Crystal; Space group; System; Functional; Remark; Result; observed
antiperovskite Co3SnC; Pm-3m; (001) plane strained biaxially by -2.4%; PET-OMat-S (machine-learned potential); -; volume 11.0 Å³ per atom; -
Sr2RuNbO6; I4/m; (001) plane strained biaxially by +0.75%; GGA-PBE; -; calculated band gap 0.00 eV; -
HfMoN2; P-6m2; (0001) plane strained biaxially by -4.5%; GGA-PBE; -; "lattice constant a 3.475 Å; lattice constant c 4.572 Å; density 10.50 g/cm³; mean distance to the nearest neighbour 2.006 Å; shortest distance from N to its first shell of neighbours 2.006 Å; longest distance from N to its first shell of neighbours 2.286 Å"; -
YScN2; C2/m; -; PET-OMAD-S (machine-learned potential); -; "shear modulus (Hill average) 131.6 GPa; Young's modulus (Hill average) 314.1 GPa"; -
WMoS2Se2; P3m1; +0.5% biaxial strain in the (0001) plane; HSE06@PBE; -; calculated smallest direct gap 2.070 eV; WMoS2Se2 (alloy, P63/mmc): optical gap 1.74 eV (nanostructure, UV-Vis absorbance)
Fe3Ni3C2; C2; uniaxially strained by -1.5% along [001]; GGA-PBEsol; -; "lattice constant a 7.844 Å; lattice constant b 4.597 Å; lattice constant c 4.241 Å; density 7.985 g/cm³; mean distance to the nearest neighbour 1.876 Å; shortest distance from Fe to its first shell of neighbours 1.875 Å"; -
cubic BN; -; -; GGA-PBEsol; doubtful: it includes the strain energy of another functional's geometry; energy relative to the wurtzite structure -17.09 meV/atom; -
Li2Cr3TeO8; R-3m; biaxially strained by +2.25% in the (10-10) plane, cell otherwise fixed; GGA-PBEsol; -; "largest spin moment on one atom 2.681 μB; energy relative to the unstrained cell 9.110 meV/atom; mean in-plane stress, positive in tension 6.148 GPa"; -
YInAl2O6; P-3m1; -; GW (G0W0@PBE); -; calculated smallest direct gap 4.796 eV; -
NaFeAs3O9; P-6c2; -; PBE+U; -; largest spin moment on one atom 3.760 μB; -
LiPd2Mg; Fm-3m; -; r2SCAN meta-GGA; -; "elastic constant C44 52.65 GPa; Poisson's ratio (Hill average) 0.317; longitudinal speed of sound in a polycrystal 4.535 km/s; transverse speed of sound in a polycrystal 2.348 km/s; elastic Debye temperature 320.9 K"; -
BaSrF2I2; R-3m; -; GGA-PBEsol; -; calculated smallest direct gap 2.544 eV; -